Calculated properties

crystal	space group	system	functional	remark	computed E_gap [eV]	observed
rhombohedral Bi2 O4 Pb1	R3̄m	-	HSE06	-	2.8	-
CuPt-ordered GaAlAs₂	-	-	B1WC	-	1.7	-
tetragonal Mo5 W3	P4mm	constrained to the Ta₃Mo₅ lattice	HSEsol+SOC	-	0.0	-
trigonal Hf2 Pt1 S6	P3̄m1	uniaxially strained by -2% along [112̄0]	r2SCAN50+SOC	-	3.8	-
α-SnS	Pnma	+3% biaxial strain in the (100) plane	GW (G0W0 from HSE06)	doubtful: the result may owe much to the strain of another method's geometry	1.8	unstrained SnS (alpha-SnS, orthorhombic Pnma): band gap 1.05 eV
rhombohedral Cd3 Mg1 Te7 Zn3	R3m	-	r2SCAN	-	1.3	-
tetragonal Al1 Ga1 Li1 Zn2	I4̄m2	-	HSE06	-	0.0	-
Cs2K3ClI4	Immm	-	r2SCAN	-	4.4	-